DFT results

α-GeTe [R3m] by PBE -> lattice parameter a 4.218 Å, length of lattice vector c 10.85 Å, crystallographic density D<sub>x</sub> 5.967 g cm⁻³, ⟨d<sub>NN</sub>⟩ 2.849 Å [experiment: a = 4.162, c = 10.672 Å (polycrystal, 295 K, XRD), density 6.19 g/cm³ (298 K)]
wurtzite InSb [P63mc], +2% biaxial strain in the (10-10) plane by AM05 -> average volume per atom 35.8 Å³ per atom [experiment: unstrained InSb (F-43m): volume 34.12 Å³/atom (diffraction)]
BaSrTi2O6 [I4mm], +1.8% shear strain between [100] and [001] by GLLB-SC (remark: doubtful: the cells may differ in a second way, such as a distortion that only some of them made, so their differences needn't come from the stated change) -> calculated lowest direct bandgap 4.036 eV [experiment: BaSrTi2O6 (alloy, Pm-3m): smallest direct gap 3.96 eV (film, optical transmittance)]
Co<sub>11</sub>TiY [Imm2] by PBE -> lattice parameter a 4.670 Å, cell length b 8.336 Å, length of lattice vector c 8.317 Å
4H-SiC, under biaxial strain of +0.5% in the (0001) plane by GFN1-xTB (tight binding) -> calculated band gap E<sub>g</sub> 2.44 eV [experiment: unstrained SiC (4H, P63mc): band gap 3.27 eV]
LuHf2Zr [Pmm2] by LDA (VWN) -> average DOS within approximately ±0.2 eV of the Fermi level 0.785 states/eV per atom, average Fermi velocity 2.843 10⁵ m/s
ZrBaO<sub>3</sub> [I4/mcm] by SevenNet-0 (machine-learned potential) -> frequency of the lowest Γ-point optical mode (negative values denote imaginary frequencies) 11.82 cm^-1
CdLaLiAs<sub>2</sub> [Pmmm], under 5 GPa pressure by AM05 (remark: doubtful) -> average DOS within approximately ±0.2 eV of the Fermi level 0.315 states/eV per atom
Li<sub>2</sub>O [Fm-3m] by HSE06@PBE -> calculated band gap E<sub>g</sub> 6.60 eV [experiment: band gap 8.0 eV]
Al<sub>3</sub>InZn<sub>2</sub> [Fmm2] by MACE-MPA-0 (machine-learned potential) -> frequency of the lowest Γ-point optical mode (negative values denote imaginary frequencies) 57.27 cm^-1
Ni<sub>4</sub>PdPtFe<sub>2</sub> [Pmmm], under biaxial strain of +2% in the (001) plane by EAM (force field) -> average volume per atom 12.0 Å³ per atom
AlScN<sub>2</sub> [P3m1] by LDA (VWN) -> calculated band gap E<sub>g</sub> 3.17 eV
Pt3Zn3Al2 [R3m] by PET-OMAD-S (machine-learned potential) -> ΔE<sub>f</sub> -0.46 eV per atom
TiHfGe<sub>2</sub>O<sub>8</sub> [Pm], uniaxially strained by +0.8% along [010] by MACE-MPA-0 (machine-learned potential) (remark: doubtful) -> average volume per atom 17.4 Å³ per atom
WSe2, sheet, +1% biaxial strain in its plane by PBE (remark: without LO-TO splitting) -> highest Γ-point phonon frequency 297 cm^-1
CdSiTe<sub>2</sub> [P-6m2], in the CdSiSe<sub>2</sub> lattice by rev-vdW-DF2 -> ⟨d<sub>NN</sub>⟩ 2.544 Å, d<sub>avg</sub> (Te site to first-shell neighbours) 2.655 Å